1. rock-salt CaTe (space group Fm-3m): DFT (PBEsol) average volume per atom 31.1 Å³ per atom; vs lab value: volume = 31.93 Å³/atom (diffraction)
2. BaScAs (space group P4/nmm): HISS average volume per atom 33.6 Å³ per atom
3. Mn2CoSn (space group F-43m), +2% biaxial strain parallel to (111), zero out-of-plane strain: DFT (r2SCAN) lowest optical phonon frequency at Γ (imaginary shown as negative) 118.3 1/cm
4. Mg4Bi6O13 (space group Amm2): DFT (PBEsol) arithmetic mean of the Voigt and Reuss shear moduli 29.60 GPa, VRH-averaged elastic modulus E 77.86 GPa, Poisson's ratio ν_H in the Hill approximation 0.315, longitudinal sound velocity v_l (polycrystalline) 3.854 km s⁻¹, v_t (polycrystal) 2.003 km s⁻¹
5. InGa5B2As8 (space group R3m): MACE-MPA-0 (machine-learned potential) arithmetic mean of the Voigt and Reuss shear moduli 31.23 GPa, VRH-averaged elastic modulus E 81.28 GPa, C11 113.8 GPa, C12 49.65 GPa, C13 38.72 GPa, C33 132.8 GPa
6. LaTi2Al4 (space group I4/mmm): PBEsol+DMFT largest lasting magnetic moment of any d shell in the paramagnetic regime 0.360 μ_B, instantaneous d-shell moment (maximum over sites) 1.681 μ_B, quasiparticle mass enhancement 1/Z 1.191
7. LaTiPt2Zn (space group I-4m2): DFT-LDA DOS within ~0.2 eV of E_F 1.118 states/eV per atom
8. Li2O (space group P42/mnm), -1.5% uniaxial strain along [100]: DFT (PBEsol) calculated lowest direct band-gap energy E_dir 3.518 eV
9. CsHO (space group Cmc21), under biaxial strain of -1.5% in the (001) plane: DD-r²SCANH calculated band gap 7.53 eV
10. YCrF6 (space group Fm-3m): DFT-LDA (remark: doubtful) directional harmonic mean hole mass ⟨1/m_h*⟩⁻¹ 7.333 m0
11. GaAlP2 (space group R-3m), under biaxial strain of +2% in the (0001) plane: DFT-LDA ΔE vs. the undeformed cell 8.978 meV/atom, average of the two in-plane principal stresses (tension taken as positive) 3.479 GPa
12. rocksalt ZrN, uniaxial strain ε = +1.2% along [001]: revTPSS calculated band gap 0.00 eV; vs lab value: unstrained ZrN (Fm-3m): band gap = 0 eV (a metal, no gap)